Calculated properties

[r2SCAN+rVV10] AgAl (space group P-6m2): V/N = 16.2 Å^3/atom; vs measured: AgAl (R-3m): volume 17.18 Å³/atom (diffraction)